Relaxed structures from a DFT study of Li on Bi's site in SrBi2Ta2O9 (Cmc21)

They can include metastable forms and reference structures, such as a clean host or a free molecule. Learned potentials proposed many of the starting structures, and made any amorphous part.

A periodic cell (15 Bi, 1 Li, 72 O, 8 Sr and 16 Ta atoms, charge +2), relaxed in DD-RSH-CAM with forces of up to 0.40 eV/Å left:
112
Lattice="0 0 -11.1166 0 11.1055 -5.5583 12.5713 -2.7764 0" pbc="T T T"
O 10.476 8.36 -15.479
O 1.706 8.356 -15.427
O 6.275 8.384 -15.08
O 8.701 4.541 -14.185
O 0.027 6.703 -14.066
O 3.918 7.27 -14.149
Ta 10.517 4.182 -14.003
Ta 2.085 6.962 -13.996
Sr 0.028 9.735 -14.003
Bi 5.035 4.223 -13.667
Bi 7.537 6.879 -13.581
Bi 5.101 9.582 -13.509
O 10.52 2.729 -12.689
O 2.143 5.501 -12.695
O 10.461 8.299 -12.691
O 1.737 2.756 -12.644
O 10.884 5.525 -12.649
O 1.703 8.307 -12.636
O 6.406 5.441 -12.506
O 6.32 8.234 -12.353
O 5.816 2.839 -12.095
O 4.036 3.959 -11.361
O 8.676 0.938 -11.295
O 0.07 4.396 -11.288
O 8.664 6.477 -11.335
O 12.509 7.176 -11.286
O 3.921 9.412 -11.302
Sr 0.031 1.362 -11.204
Ta 10.471 1.366 -11.219
Ta 1.964 4.176 -11.219
Sr 12.56 4.185 -11.219
Ta 10.562 6.957 -11.219
Ta 2.114 9.716 -11.228
O 4.865 2.877 -11.08
Li 5.277 0.747 -10.859
Bi 7.671 4.678 -10.828
Bi 7.592 -1.202 -10.559
Bi 4.977 7.176 -10.615
O 2.092 0.038 -9.894
O 10.931 0.038 -9.879
O 1.788 2.801 -9.87
O 10.546 2.808 -9.928
O 2.082 5.593 -9.931
O 10.889 5.586 -9.873
O 1.674 8.368 -9.885
O 10.426 8.381 -9.904
O 6.341 5.736 -9.646
O 6.219 8.512 -9.572
O 6.304 0.003 -9.455
O 8.702 -0.958 -8.556
O 8.68 4.567 -8.615
O 3.905 7.325 -8.623
O 12.546 -1.62 -8.536
Ta 10.498 4.189 -8.454
O 0.022 6.736 -8.536
Ta 10.577 -1.377 -8.443
Ta 2.16 1.414 -8.422
Sr 12.569 1.421 -8.434
Ta 2.049 6.972 -8.45
Sr 0.028 9.735 -8.432
O 3.929 1.764 -8.283
Bi 7.608 1.082 -7.85
Bi 7.508 6.683 -7.826
Bi 4.989 9.49 -7.817
Bi 4.927 3.852 -7.699
O 2.067 5.53 -7.156
O 1.998 -0.039 -7.125
O 10.92 -0.019 -7.09
O 10.527 2.749 -7.15
O 1.645 2.763 -7.095
O 10.902 5.532 -7.097
O 1.722 8.317 -7.09
O 10.501 8.304 -7.137
O 6.291 2.587 -6.778
O 6.194 8.126 -6.773
O 6.382 -0.209 -6.73
O 6.293 5.37 -6.732
O 8.683 1.011 -5.865
O 3.901 3.832 -5.864
O 8.678 6.506 -5.78
O 3.924 9.373 -5.774
Sr 0.033 1.379 -5.672
Ta 10.502 1.379 -5.676
Ta 2.006 4.172 -5.673
O 0.019 4.413 -5.748
Ta 10.51 6.923 -5.663
Sr 0.007 6.95 -5.665
O 0.012 9.95 -5.734
Ta 2.072 9.727 -5.644
Bi 7.509 -1.302 -5.158
Bi 7.59 4.347 -5.101
Bi 4.999 7.125 -5.126
Bi 5.083 1.52 -5.019
O 2.004 0.037 -4.351
O 10.525 2.799 -4.362
O 2.076 5.58 -4.362
O 10.888 0.032 -4.323
O 1.699 2.812 -4.316
O 10.921 5.577 -4.316
O 6.411 0.149 -4.009
O 6.328 5.699 -4.013
O 6.209 2.998 -3.933
O 3.91 1.708 -3.083
O 12.539 -1.591 -2.955
Ta 10.554 -1.368 -2.871
O 8.688 -0.854 -2.878
Ta 2.1 1.403 -2.888
Sr 12.569 1.413 -2.909
Bi 7.624 0.935 -2.326
O 2.06 -0.024 -1.575
O 10.939 0 -1.515
O 6.298 -0.184 -1.171

A periodic cell (16 Bi, 72 O, 8 Sr and 16 Ta atoms), relaxed in DD-RSH-CAM with forces of up to 0.12 eV/Å left:
112
Lattice="0 0 -11.1166 0 11.1055 -5.5583 12.5713 -2.7764 0" pbc="T T T"
O 1.694 8.352 -15.464
O 10.534 8.364 -15.516
O 6.256 8.478 -15.108
O 8.677 4.5 -14.178
O 3.904 7.267 -14.158
O 12.566 3.947 -14.123
Ta 10.521 4.178 -14.033
Ta 2.068 6.955 -14.034
Sr 0.002 9.737 -14.032
Bi 5.027 3.997 -13.377
Bi 7.527 6.776 -13.393
Bi 5.032 9.548 -13.379
O 10.532 2.738 -12.739
O 2.039 5.515 -12.738
O 10.881 5.524 -12.683
O 1.689 8.3 -12.686
O 10.53 8.289 -12.74
O 6.236 2.621 -12.335
O 6.325 5.402 -12.332
O 6.242 8.175 -12.333
O 8.674 1.059 -11.374
O 3.9 3.84 -11.399
O 8.673 6.612 -11.377
O 3.901 9.375 -11.392
Sr 0.004 1.373 -11.254
Ta 10.506 1.381 -11.256
Ta 2.058 4.158 -11.256
O 0.011 4.379 -11.346
Sr 0.003 6.924 -11.254
Ta 10.507 6.934 -11.254
Ta 2.06 9.709 -11.255
O 0.009 9.935 -11.348
Bi 7.542 -1.215 -10.6
Bi 5.043 1.555 -10.607
Bi 7.533 4.33 -10.605
Bi 5.036 7.119 -10.605
O 2.043 0.032 -9.953
O 10.541 2.813 -9.957
O 2.043 5.585 -9.954
O 10.534 8.365 -9.957
O 10.889 0.027 -9.908
O 1.699 2.798 -9.908
O 10.889 5.578 -9.908
O 1.693 8.352 -9.908
O 6.327 0.152 -9.554
O 6.244 2.934 -9.555
O 6.326 5.706 -9.548
O 6.259 8.474 -9.549
O 8.677 -1.047 -8.614
O 0 1.171 -8.564
O 3.903 1.711 -8.6
O 8.676 4.501 -8.617
O 0.004 6.725 -8.558
O 3.902 7.276 -8.609
Ta 10.519 -1.375 -8.477
Ta 2.068 1.404 -8.475
Sr 0.004 4.186 -8.474
Ta 10.514 4.178 -8.476
Ta 2.065 6.954 -8.474
Sr 0.003 9.738 -8.473
Bi 7.542 1.215 -7.824
Bi 5.044 3.996 -7.828
Bi 7.517 6.769 -7.842
Bi 5.023 9.55 -7.813
O 2.047 -0.038 -7.182
O 10.529 2.738 -7.184
O 2.053 5.511 -7.18
O 10.523 8.291 -7.181
O 10.885 -0.031 -7.126
O 1.692 2.747 -7.125
O 10.879 5.526 -7.126
O 1.694 8.298 -7.126
O 6.325 -0.152 -6.775
O 6.245 2.619 -6.776
O 6.316 5.407 -6.773
O 6.237 8.171 -6.773
O 8.678 1.05 -5.833
O 3.901 3.824 -5.823
O 0.001 4.383 -5.792
O 8.673 6.607 -5.816
O 3.901 9.386 -5.837
O 0.008 9.938 -5.791
Sr 0.003 1.37 -5.694
Ta 10.516 1.381 -5.696
Ta 2.065 4.157 -5.697
Sr 0.002 6.926 -5.696
Ta 10.504 6.931 -5.698
Ta 2.056 9.712 -5.698
Bi 5.047 1.57 -5.06
Bi 5.049 7.113 -5.052
Bi 7.543 -1.22 -5.039
Bi 7.548 4.338 -5.035
O 2.043 0.033 -4.399
O 1.686 2.798 -4.35
O 10.529 2.81 -4.4
O 2.038 5.585 -4.398
O 10.888 5.579 -4.35
O 10.889 0.026 -4.349
O 6.335 0.159 -3.996
O 6.266 2.919 -3.992
O 6.334 5.711 -3.996
O 8.677 -1.055 -3.055
O 12.569 -1.606 -3
O 3.901 1.725 -3.047
Ta 10.517 -1.375 -2.916
Ta 2.068 1.403 -2.918
Sr 0.007 4.188 -2.915
Bi 7.523 1.22 -2.282
O 2.05 -0.039 -1.624
O 10.879 -0.027 -1.566
O 1.691 2.745 -1.568
O 6.32 -0.15 -1.216

A periodic cell (15 Bi, 1 Li, 72 O, 8 Sr and 16 Ta atoms, charge +3, net moment 1 μB), relaxed in HSE06 with forces of up to 0.42 eV/Å left:
112
Lattice="0 0 -11.1166 0 11.1055 -5.5583 12.5713 -2.7764 0" pbc="T T T"
O 10.446 8.385 -15.494
O 1.831 8.356 -15.396
O 6.314 8.352 -15.104
O 8.668 4.566 -14.189
O 4 6.971 -14.087
Ta 10.491 4.186 -13.997
O 0.025 6.728 -14.045
Ta 2.126 6.944 -13.983
Sr 0.059 9.713 -13.995
Bi 5.014 4.508 -13.859
Bi 7.62 6.863 -13.566
Bi 5.168 9.605 -13.584
O 10.472 2.709 -12.706
O 2.096 5.472 -12.695
O 10.385 8.277 -12.705
O 1.775 2.753 -12.609
O 10.853 5.516 -12.628
O 1.791 8.301 -12.616
O 6.386 5.44 -12.526
O 6.412 8.281 -12.342
O 5.67 2.706 -11.895
O 8.616 0.961 -11.262
O 4.054 4.027 -11.258
O 0.028 4.409 -11.272
O 8.636 6.479 -11.325
O 12.51 7.181 -11.321
Sr 0.023 1.347 -11.187
Ta 10.428 1.372 -11.21
O 4.638 2.776 -11.158
Ta 1.905 4.18 -11.208
Sr 12.567 4.205 -11.225
Ta 10.576 6.966 -11.213
O 3.98 9.404 -11.164
Ta 2.173 9.714 -11.206
Li 5.023 0.154 -10.924
Bi 7.734 4.648 -10.766
Bi 5.006 7.161 -10.66
Bi 7.642 -1.197 -10.589
O 2.133 0.063 -9.884
O 10.909 0.051 -9.861
O 10.523 2.837 -9.944
O 2.089 5.615 -9.943
O 10.889 5.606 -9.855
O 1.664 8.377 -9.86
O 10.419 8.404 -9.914
O 1.771 2.808 -9.839
O 6.329 5.681 -9.625
O 6.302 8.467 -9.571
O 6.238 -0.069 -9.471
O 8.661 4.559 -8.654
O 3.944 7.3 -8.653
O 8.672 -0.947 -8.554
O 12.539 -1.645 -8.506
O 0.02 6.735 -8.506
Ta 2.084 6.977 -8.451
Ta 10.564 -1.377 -8.432
Ta 2.189 1.419 -8.402
Sr 12.559 1.416 -8.414
Ta 10.516 4.191 -8.444
Sr 0.043 9.745 -8.404
O 3.961 1.806 -8.257
Bi 5.043 9.553 -7.983
Bi 7.605 1.14 -7.874
Bi 7.533 6.739 -7.881
Bi 4.904 3.931 -7.702
O 10.486 2.732 -7.173
O 2.108 5.511 -7.169
O 2.069 -0.05 -7.113
O 10.901 -0.032 -7.066
O 1.646 2.757 -7.068
O 10.886 5.523 -7.076
O 1.798 8.311 -7.059
O 10.505 8.282 -7.144
O 6.349 -0.155 -6.757
O 6.339 2.687 -6.8
O 6.231 8.183 -6.825
O 6.261 5.465 -6.721
O 8.641 1.048 -5.888
O 3.927 3.868 -5.809
O 0 4.427 -5.752
O 8.651 6.529 -5.77
Sr 0.036 1.381 -5.652
Ta 10.489 1.386 -5.669
Ta 2.008 4.176 -5.67
O 4.008 9.546 -5.747
O 0.036 9.928 -5.692
Ta 10.49 6.923 -5.647
Sr 0.03 6.975 -5.636
Ta 2.121 9.747 -5.638
Bi 5.045 7.166 -5.258
Bi 7.535 -1.311 -5.248
Bi 7.602 4.309 -5.171
Bi 5.063 1.55 -5.03
O 10.494 2.825 -4.377
O 2.041 5.584 -4.365
O 1.991 0.042 -4.342
O 10.855 0.051 -4.307
O 1.717 2.819 -4.295
O 10.909 5.589 -4.295
O 6.291 5.686 -4.066
O 6.377 0.107 -4.02
O 6.21 3.029 -3.947
O 3.945 1.633 -3.077
O 12.54 -1.568 -2.943
Ta 10.548 -1.367 -2.858
O 8.672 -0.87 -2.864
Ta 2.121 1.406 -2.882
Sr 12.56 1.423 -2.905
Bi 7.632 0.942 -2.372
O 2.05 -0.024 -1.568
O 10.913 -0.004 -1.489
O 6.291 -0.182 -1.23

A periodic cell (15 Bi, 1 Li, 72 O, 8 Sr and 16 Ta atoms, charge +3, net moment 1 μB), relaxed in DD-RSH-CAM with forces of up to 0.38 eV/Å left:
112
Lattice="0 0 -11.1166 0 11.1055 -5.5583 12.5713 -2.7764 0" pbc="T T T"
O 10.481 8.371 -15.485
O 1.796 8.356 -15.422
O 6.303 8.341 -15.092
O 8.7 4.57 -14.215
O 0.02 6.73 -14.068
O 3.961 7.03 -14.124
Ta 10.513 4.185 -14.007
Ta 2.097 6.953 -13.996
Sr 0.052 9.728 -14.008
Bi 5.038 4.495 -13.854
Bi 7.626 6.866 -13.519
Bi 5.181 9.586 -13.541
O 10.492 2.732 -12.695
O 2.07 5.508 -12.684
O 10.87 5.529 -12.652
O 10.433 8.299 -12.695
O 1.761 2.77 -12.632
O 1.76 8.317 -12.643
O 6.415 5.409 -12.54
O 6.412 8.258 -12.343
O 5.583 2.695 -11.885
O 8.655 6.478 -11.357
O 8.658 0.922 -11.279
O 4.017 4.034 -11.279
O 0.021 4.399 -11.287
O 12.514 7.174 -11.32
Sr 0.025 1.351 -11.202
Ta 10.456 1.371 -11.215
Ta 1.896 4.186 -11.221
Sr 12.569 4.203 -11.237
Ta 10.595 6.966 -11.223
O 3.945 9.413 -11.224
Ta 2.149 9.721 -11.223
O 4.586 2.806 -11.14
Li 5.067 0.116 -10.877
Bi 7.752 4.687 -10.737
Bi 4.998 7.18 -10.62
Bi 7.664 -1.223 -10.531
O 10.927 0.045 -9.875
O 2.097 0.055 -9.886
O 1.766 2.811 -9.865
O 10.538 2.819 -9.932
O 2.04 5.604 -9.933
O 10.894 5.596 -9.882
O 1.667 8.374 -9.88
O 10.45 8.385 -9.906
O 6.365 5.749 -9.638
O 6.243 8.523 -9.579
O 6.265 -0.113 -9.441
O 8.691 4.59 -8.67
O 3.915 7.292 -8.666
O 8.7 -0.958 -8.567
O 12.545 -1.625 -8.519
Ta 10.532 4.195 -8.451
O 0.011 6.763 -8.522
Ta 2.062 6.981 -8.46
Ta 10.585 -1.371 -8.438
Ta 2.162 1.426 -8.414
Sr 12.563 1.431 -8.426
Sr 0.043 9.747 -8.422
O 3.924 1.805 -8.259
Bi 5.026 9.53 -7.904
Bi 7.603 1.126 -7.833
Bi 7.53 6.718 -7.82
Bi 4.926 3.873 -7.685
O 10.517 2.759 -7.16
O 2.053 5.541 -7.158
O 2.026 -0.028 -7.113
O 10.915 -0.017 -7.087
O 1.636 2.775 -7.088
O 10.893 5.541 -7.097
O 1.787 8.33 -7.083
O 10.526 8.303 -7.134
O 6.315 2.625 -6.768
O 6.184 8.137 -6.818
O 6.38 -0.193 -6.735
O 6.306 5.408 -6.718
O 8.672 1.042 -5.908
O 3.905 3.879 -5.845
O 0 4.415 -5.752
O 8.675 6.518 -5.769
Sr 0.04 1.385 -5.667
Ta 10.509 1.386 -5.677
Ta 2 4.18 -5.68
Ta 10.513 6.923 -5.653
Sr 0.028 6.968 -5.655
O 3.982 9.548 -5.746
O 0.031 9.928 -5.708
Ta 2.095 9.751 -5.647
Bi 7.527 -1.301 -5.192
Bi 5.025 7.164 -5.187
Bi 7.619 4.331 -5.136
Bi 5.076 1.535 -4.972
O 10.517 2.807 -4.369
O 2.027 5.572 -4.36
O 1.977 0.037 -4.344
O 10.86 0.042 -4.325
O 1.715 2.816 -4.314
O 10.924 5.584 -4.316
O 6.292 5.681 -4.054
O 6.418 0.145 -4.009
O 6.185 3.051 -3.93
O 3.921 1.629 -3.069
O 12.542 -1.56 -2.955
Ta 10.567 -1.369 -2.865
O 8.689 -0.874 -2.873
Ta 2.104 1.408 -2.893
Sr 12.561 1.423 -2.92
Bi 7.663 0.896 -2.323
O 2.023 -0.007 -1.568
O 10.923 0.007 -1.514
O 6.315 -0.223 -1.21
